Computed values

[PBEsol] cubic TbYFe4 in F-43m, cubic: unit cell dimension a = 7.094 Å
[PBEsol] cubic InN in F-43m, cubic, substitutional iron impurity at the indium site, 1/16 substitution: unit cell dimension a = 4.947 Å, ⟨dNN⟩ (dopant site, 4-fold coordination) = 1.968 Å, change in cell volume per atom = -1.841 %
[r2SCAN] orthorhombic MgZnGe4O10 in Amm2, orthorhombic: unit cell dimension a = 9.772 Å, cell parameter along the b axis = 3.584 Å, c = 9.704 Å
[PBE+D3(BJ)] tetragonal CdTeMoO6 in P-42_1m, tetragonal: unit cell dimension a = 5.280 Å, c = 9.077 Å, D_calc = 5.670 g cm⁻³, nearest-neighbor distance averaged over all atoms = 1.867 Å, average interlayer spacing = 9.077 Å [experiment: a = 5.286, c = 9.066 Å (293 K, diffraction), density = 5.59 g/cm³ (tetragonal, directly measured density)]
[PBEsol] orthorhombic HfSnO4 in Cmmm, orthorhombic, biaxial ε∥ = -0.8% on (010) ≡ {110}_tet: unit cell dimension a = 6.720 Å, cell parameter along the b axis = 6.842 Å, c = 3.169 Å
[PBE+D3(BJ)] W2Mo2SeTe7 in Pm: unit cell dimension a = 6.275 Å, cell parameter along the b axis = 3.447 Å, c = 13.43 Å
[PBE] Ga3ScAl2N6 in P31m, Pb substituting for Ga, 16.7% Pb: unit cell dimension a = 5.720 Å, c = 5.247 Å, ⟨dNN⟩ (dopant site, 4-fold coordination) = 2.315 Å, change in cell volume per atom = 4.945 %
[PBEsol] BiNbO4 in Pnna: unit cell dimension a = 5.694 Å, cell parameter along the b axis = 11.66 Å, c = 4.992 Å [experiment: a = 5.683, b = 11.717, c = 4.985 Å (diffraction, on the paper's own axes)]
[PBE] AgI in F-43m: unit cell dimension a = 6.624 Å, D_calc = 5.365 g cm⁻³, nearest-neighbor distance averaged over all atoms = 2.868 Å, average nearest-neighbor distance around Ag (CN = 4) = 2.868 Å [experiment: a = 6.47 Å (cF8), density = 5.69 g/cm³ (miersite, cubic, 298 K, X-ray cell volume)]
[r2SCAN+rVV10] trigonal WMoSe2S2 in P3m1, trigonal, substitutional bismuth impurity at the sulfur site (site 2 of 4), 1/12 substitution: unit cell dimension a = 3.244 Å, c = 26.01 Å, ⟨dNN⟩ (dopant site, 3-fold coordination) = 2.873 Å, change in cell volume per atom = 2.173 %
[PBE] cubic Pb4C3Sn in P-43m, cubic: unit cell dimension a = 5.781 Å, D_calc = 8.454 g cm⁻³, nearest-neighbor distance averaged over all atoms = 2.470 Å, average nearest-neighbor distance around Sn (CN = 4) = 2.766 Å
[PBE+D3(BJ)] trigonal WSSe in P-3m1, trigonal, substitutional arsenic impurity at the selenium site, 1/8 substitution: unit cell dimension a = 3.226 Å, c = 12.30 Å, ⟨dNN⟩ (dopant site, 3-fold coordination) = 2.552 Å, change in cell volume per atom = -0.718 %
[PBEsol] tetragonal CdAl2S4 in I4_1/amd, tetragonal, substitutional bismuth impurity at the cadmium site, 1/4 substitution: unit cell dimension a = 7.304 Å, c = 10.40 Å, ⟨dNN⟩ (dopant site, 4-fold coordination) = 2.638 Å, change in cell volume per atom = 2.889 %
[PBEsol] rhombohedral LiNbS3 in R-3, rhombohedral: unit cell dimension a = 6.151 Å, c = 17.39 Å, D_calc = 3.429 g cm⁻³, nearest-neighbor distance averaged over all atoms = 2.368 Å, separation of the closest pair of atoms = 2.330 Å
[PBEsol] t-HfO2, substitutional fluorine impurity at the oxygen site, doped with 12.5% fluorine and biaxially strained by +0.5% in the (001) plane: unit cell dimension a = 3.570 Å, c = 5.053 Å, ⟨dNN⟩ (dopant site, 2-fold coordination) = 2.309 Å, change in cell volume per atom = -1.328 %
[PBEsol] trigonal ZnGeN2 in P3m1, trigonal: unit cell dimension a = 3.172 Å, c = 5.289 Å
[PBE] triclinic Sb2SeTe2 in P1, triclinic: unit cell dimension a = 4.246 Å, cell parameter along the b axis = 7.355 Å, c = 10.72 Å
[PBE] trigonal MgCdZn4O6 in P3m1, trigonal, substitutional aluminum impurity at the zinc site (site 4 of 4), 1/12 substitution: unit cell dimension a = 3.317 Å, c = 16.27 Å, ⟨dNN⟩ (dopant site, 4-fold coordination) = 1.822 Å, change in cell volume per atom = -0.469 %
[PBE] monoclinic Pb3Se2Te in C2/m, monoclinic: unit cell dimension a = 7.779 Å, cell parameter along the b axis = 13.43 Å, c = 4.470 Å
[PBE] marcasite FeTe2 in Pnnm: unit cell dimension a = 5.275 Å, cell parameter along the b axis = 6.279 Å, c = 3.908 Å [experiment: a = 5.26 Å (ε, oP6, on the paper's own axes)]
[PBEsol] cubic RhAl3 in Pm-3m, cubic: unit cell dimension a = 3.843 Å
[PBEsol] hexagonal FeCo2 in P-6m2, hexagonal: unit cell dimension a = 2.442 Å, c = 12.02 Å, D_calc = 9.290 g cm⁻³, nearest-neighbor distance averaged over all atoms = 2.439 Å, separation of the closest pair of atoms = 2.435 Å
[r2SCAN] tetragonal TiSb2 in I4/mcm, tetragonal: unit cell dimension a = 6.702 Å, c = 5.799 Å [experiment: a = 6.666, c = 5.817 Å (CuAl2 type)]
[PBE] trigonal ordered Ge0.75Si0.25 in P3m1, trigonal, substitutional carbon impurity at the silicon site (site 1 of 2), 1/8 substitution: unit cell dimension a = 3.975 Å, c = 13.01 Å, ⟨dNN⟩ (dopant site, 4-fold coordination) = 2.156 Å, change in cell volume per atom = -2.952 %
[PBE+D3(BJ)] BiSbSeTe2 in R3m, Sn substituting for Sb, under +2.4% of biaxial strain in the (0001) plane, 25% Sn: unit cell dimension a = 4.346 Å, c = 28.63 Å, ⟨dNN⟩ (dopant site, 6-fold coordination) = 3.041 Å, change in cell volume per atom = -0.312 %
[PBEsol] rhombohedral Zr3CN in R-3, rhombohedral: unit cell dimension a = 5.656 Å, c = 15.81 Å, D_calc = 6.820 g cm⁻³, nearest-neighbor distance averaged over all atoms = 2.269 Å, separation of the closest pair of atoms = 2.266 Å
[PBEsol] trigonal ZnSiP2 in P3m1, trigonal, substitutional copper impurity at the zinc site, x_Cu = 11.1%: unit cell dimension a = 3.723 Å, c = 6.229 Å, ⟨dNN⟩ (dopant site, 4-fold coordination) = 2.216 Å, change in cell volume per atom = -0.967 %
[PBEsol] B2 MgSc in Pm-3m, cubic: unit cell dimension a = 3.563 Å, D_calc = 2.542 g cm⁻³, nearest-neighbor distance averaged over all atoms = 3.086 Å, separation of the closest pair of atoms = 3.086 Å [experiment: a = 3.597 Å (experiment quoted from Pearson's Handbook)]
[PBE+D3(BJ)] trigonal ordered GaTe0.5Se0.5 in P3m1, trigonal, substitutional zinc impurity at the gallium site (site 7 of 8), x_Zn = 3.12%: unit cell dimension a = 3.941 Å, c = 32.13 Å, ⟨dNN⟩ (dopant site, 4-fold coordination) = 2.561 Å, change in cell volume per atom = -0.727 %
[PBEsol] tetragonal RbAgO in I4/mmm, tetragonal, substitutional lead impurity at the silver site, 1/12 substitution: unit cell dimension a = 10.06 Å, c = 5.740 Å, ⟨dNN⟩ (dopant site, 2-fold coordination) = 2.204 Å, change in cell volume per atom = 1.590 %
[PBEsol] WAsBr, substitutional phosphorus impurity at the arsenic site in a sheet, in-plane εxx = εyy = +2%, 1/12 substitution: unit cell dimension a = 3.305 Å, thickness between the outermost atoms = 3.585 Å, ⟨dNN⟩ (dopant site, 3-fold coordination) = 2.446 Å, per-atom area change ΔA/A0 = 0.000 %
[r2SCAN] monoclinic CuInSeS in Cc, monoclinic: unit cell dimension a = 8.004 Å, cell parameter along the b axis = 8.007 Å, c = 6.960 Å, D_calc = 5.265 g cm⁻³, nearest-neighbor distance averaged over all atoms = 2.380 Å, angle β between the conventional lattice vectors a and c = 125.1 °